Crystal	Space group	Case	Method	Mean atomic volume [Å³/atom]	experiment
MoSi2	Cmcm	-	PBEsol	13.5	MoSi2 (I4/mmm): volume = 13.42 Å³/atom (diffraction)
VPtGe	P21/m	+1.5% biaxial strain in the (100) plane	HSE06	14.5	-
ordered In0.8Al0.2P0.2As0.8	Imm2	+3% uniaxial strain along [100]	r2SCAN+D4	26.8	-
CsCl3	R-3m	-	MACE-MPA-0 (machine-learned potential)	35.2	-
ordered KNa0.5Li0.5S	P-4m2	-	PET-OMat-S (machine-learned potential)	24.5	-
ordered Ca2NCl0.5I0.5	P-6m2	-	PBEsol	20.2	-
ordered LiGeAs0.25P0.75	R3m	-	PET-OMat-S (machine-learned potential)	19.1	-
TaNb3RuN5	P3m1	-	r2SCAN	10.8	-
Ti3NbPd2	P4/mmm	-	PET-OMAD-S (machine-learned potential)	15.7	-
SrMg5	P6/mmm	-	LDA	26.0	-
Ta2NbV3AsP5	Cm	-	SevenNet-0 (machine-learned potential)	15.1	-
LaAuO2	R-3m	at 4 GPa	PET-OMAD-S (machine-learned potential)	18.4	-
V2PtGa	P4/mmm	-	r2SCAN+SOC	13.9	-
NbRh	P2/m	at 3 GPa	PET-OMat-S (machine-learned potential)	15.8	NbRh (P4/mmm) at ambient pressure: volume = 15.38 Å³/atom (diffraction)
ordered Mg0.4Cd0.6S0.6Te0.4	R3m	-1.6% uniaxial strain along [11-20]	HSE06	28.1	-
HfSnO4	I41/amd	-	r2SCAN+D3(BJ)	12.9	-
V3WRu2	P4/mmm	-	PBEsol	13.5	-
TaNbCSn	P-3m1	-	PBEsol	15.5	-
KNaTa2O6	Fm-3m	-4.5% biaxial strain in the (001) plane	HSE06	11.6	-
Sc3ZrCu2	P4/mmm	-	PBEsol	18.5	-
ordered Hf0.25Zr0.75IrAs	P-43m	-	r2SCAN0	18.7	-
tellurium trioxide (TeO3)	R-3c	+2% uniaxial strain along [0001]	PBEsol	11.7	unstrained TeO3 (R-3c): volume = 11.35 Å³/atom (diffraction)
ordered Cs0.5Li2.5Bi	P3m1	-	HSE03	28.6	-
CaLa2Te3	P-3m1	-	OFR2	32.4	-
IrRh2Ga3	P4/mmm	-	HSE06	13.6	-
TaIrCoAl	P4mm	-	MS-B86bl	13.6	-
ordered Sn0.5Si1.5GeC	Pmm2	-	r2SCAN	16.5	-
ordered CdBe2S2.5Se0.5	R3m	-	HSE06	18.1	-
Rb2SrCd2S4	C2/m	-	PET-OMat-S+D3(BJ) (machine-learned potential)	28.1	-
HfAl2Si	I-4m2	-	MACE-MPA-0 (machine-learned potential)	16.2	-
PdAg	Pmmn	-	PET-OMAD-S (machine-learned potential)	15.5	-
strontium nitride fluoride (Sr2NF)	Fd-3m	-	PBEsol	18.4	-